Calculated properties

WC run on ScInGa₂O₆ (R3) finished: formation energy = -2.26 eV/atom
MACE-MPA-0 (machine-learned potential) run on In2ScGa3N6 (Cm) finished: formation energy = -0.48 eV/atom
PET-OMat-S (machine-learned potential) run on Nb₄S₅Te₃ (Cm) (remark: doubtful: it includes the strain energy of another functional's geometry) finished: formation energy = -0.79 eV/atom
DFT (PBEsol) run on KLaZrTiO₆ (I-4) finished: formation energy = -3.21 eV/atom
DFT (PBEsol) run on AgAuS (Cmcm) finished: formation energy = 0.05 eV/atom
DFT-LDA run on Ge₂BiSbTe₂Se₃ (Cm) (remark: doubtful: it includes the strain energy of another functional's geometry) finished: formation energy = -0.16 eV/atom
revPBE run on MgCu₃ (R-3m) (remark: doubtful: it includes the strain energy of another functional's geometry) finished: formation energy = 0.13 eV/atom
DFT (PBEsol) run on ScIn₃O₆ (R3) finished: formation energy = -2.24 eV/atom
DFT (PBEsol) run on MnCo (P-6m2) finished: formation energy = -0.03 eV/atom
DFT (PBE) run on Al4B2P5N (P1) finished: formation energy = -0.50 eV/atom
DFT (PBEsol) run on Ga6As2SbP3 (Cm) finished: formation energy = -0.29 eV/atom
PET-OMat-S (machine-learned potential) run on GdCoNi₄ (Cmmm) finished: formation energy = -0.24 eV/atom
rev-vdW-DF2 run on GeSb2STe3 (R3m), sheet, 1 layer finished: formation energy = -0.09 eV/atom
DFT (PBE) run on indium niobate (InNbO₄) (P2/c) finished: formation energy = -2.27 eV/atom
DFT (PBEsol) run on aluminum tantalate (AlTaO₄) (C2/m) finished: formation energy = -3.03 eV/atom
DFT-LDA run on RuIrO4 (Cmmm) (remark: doubtful: it includes the strain energy of another functional's geometry) finished: formation energy = -1.39 eV/atom
DFT (PBEsol) run on LiIO3 (P63) (remark: doubtful) finished: formation energy = -0.99 eV/atom [experiment: formation enthalpy -120.31 kcal/mol (298 K)]
PET-MAD-S 1.6 (machine-learned potential) run on Tl₂ClBr (R-3m) finished: formation energy = -1.14 eV/atom
DFT-LDA run on ReMo2O9 (P-3m1) finished: formation energy = -2.17 eV/atom
PET-OMAD-S (machine-learned potential) run on In₄P₂AsSb (Cm) finished: formation energy = -0.15 eV/atom
revPBE+D3(BJ) run on Si₂CGe (R3m) (remark: doubtful: it includes the strain energy of another functional's geometry) finished: formation energy = 0.28 eV/atom
DFT-LDA run on ZrCo₆Si₂Ge₄ (P-6m2) finished: formation energy = -0.52 eV/atom
SevenNet-0 (machine-learned potential) run on magnesium metastannate (MgSnO₃) (R32) finished: formation energy = -2.11 eV/atom
DFT (PBEsol) run on Ag2CoSn (P4/nmm) finished: formation energy = 0.06 eV/atom
PET-OMat-S (machine-learned potential) run on 1T-Nb₂CS₂, freestanding sheet, 1L nanosheet (remark: doubtful: it includes the strain energy of another functional's geometry) finished: formation energy = -0.87 eV/atom
PBE+D3 run on PbSiC₂ (R3m) (remark: doubtful: it includes the strain energy of another functional's geometry) finished: formation energy = 0.87 eV/atom
rSCAN run on InGaTe₂ (P-6m2) (remark: doubtful: it includes the strain energy of another functional's geometry) finished: formation energy = -0.44 eV/atom
DFT (PBEsol) run on lanthanum oxyfluoride (LaOF) (F-43m) (remark: doubtful: it includes the strain energy of another functional's geometry) finished: formation energy = -3.85 eV/atom [experiment: LaOF (R-3m): formation enthalpy -1211 kJ/mol (powder, 298 K, oxide melt drop solution calorimetry)]
MACE-MPA-0 (machine-learned potential) run on ZrMoS₄ (Pmmn), freestanding sheet, 1L nanosheet (remark: doubtful: it includes the strain energy of another functional's geometry) finished: formation energy = -1.06 eV/atom
r2SCAN meta-GGA run on AgAu₄In₅ (Pm) finished: formation energy = -0.17 eV/atom
DFT-LDA run on Hf2ZrS6 (P-31m), sheet, 1 layer (remark: doubtful: it includes the strain energy of another functional's geometry) finished: formation energy = -1.65 eV/atom
AM05 run on lithium disilicate (Li₂Si₂O₅) (Ccc2) (remark: doubtful: it includes the strain energy of another functional's geometry) finished: formation energy = -2.61 eV/atom [experiment: formation enthalpy -2560 kJ/mol (powder, 298.15 K, hydrofluoric acid solution calorimetry)]